First-principles data

We ran DFT-PBEsol on MoReSe3Te (P3m1) (at 6 GPa) and found that its net magnetic moment μ is 0.06 μB/atom. When CsNbWO6 (Imma, #74) is calculated with r2SCANh, the calculated VBM–CBM gap is 3.86 eV. As measured, CsNbWO6 (alloy, Fd-3m) has a band gap of 3.5 eV (diffuse reflectance). We ran DFT-PBE on Mg2CdZn2O5 (R3m) and found that its formation energy is -1.80 eV atom⁻¹. When RbPbInP2 (P-4m2) is calculated with PET-MAD-S 1.6 (machine-learned potential), the single-crystal elastic constant C11 is 22.98 GPa, the single-crystal elastic constant C12 is 49.63 GPa, the single-crystal elastic constant C13 is 10.35 GPa, the single-crystal elastic constant C33 is 36.49 GPa and the single-crystal elastic constant C44 is 0.16 GPa. We ran r2SCAN+rVV10 on LuGa2AlS6 (R3, #146) (remark: doubtful: it includes the strain energy of another functional's geometry) and found that its formation energy is -1.23 eV atom⁻¹. When fct iron platinum is calculated with revPBE, the density of electronic states g(E) within roughly 0.2 eV on either side of the Fermi level is 0.618 states/eV per atom, the Fermi velocity averaged over the Fermi surface is 5.361 10⁵ m/s, the spin polarization P close to the Fermi level is -36.97 % and the highest spin moment of any atom is 2.928 μB. Experimentally, it has an ordered moment of 2.8 μB (for Fe, by neutron diffraction, on a bulk sample). When ZB indium(III) phosphide (+2.4% biaxial strain in the (110) plane) is calculated with GW (G₀W₀@PBE), the calculated lowest direct band-gap energy E_dir is 0.555 eV. Measurements on unstrained InP (zincblende, F-43m) find a band gap of 1.42 eV (0 K). We ran DFT-PBE on IrPtNiAl3 (P4mm, #99) and found that its volume is 13.5 Å3/atom.